Calculated properties

Ca3Li3SnZn5 in Imm2, #44 / HSE / calculated band gap: 0.0 eV
B2La4NO4 in Cm, #8 / GGA-PBEsol / calculated band gap: 0.0 eV
AlCo2Ti in Imm2, #44, (100) face, slab thickness = 9.2 Å / HISS / calculated band gap: 0.0 eV
Hf2Zn in I4/mmm, #139 / OFR2 / calculated band gap: 0.0 eV
Al3GaN4 in I-42m / HSE / calculated band gap: 4.6 eV; vs measured: Al0.75Ga0.25N (alloy, wurtzite, P63mc): band gap 5.25 eV (film, 300 K, deep-UV photoluminescence)
S4Se2TiZr2 in Cm, #8, 2D form, 1-layer / LDA / calculated band gap: 0.4 eV
Ag2CuIn4 in C2/m, (001) surface, 10.8 Å film / HSE / calculated band gap: 0.0 eV
SbTaTi in I4/mmm, #139, (100) face, slab thickness = 8.0 Å / HISS / calculated band gap: 0.0 eV
ordered Ba0.5Ca0.5As in P-6m2, #187 / HSE / calculated band gap: 0.5 eV
NaO7ScV2 in C2, #5 / HSE / calculated band gap: 4.8 eV
BiNa2Rb in Pmmn, #59, (010) face, slab thickness = 10.8 Å / GGA-PBEsol / calculated band gap: 0.2 eV
BaMnP2S8 in P-3, #147 / GGA-PBEsol / calculated band gap: 0.4 eV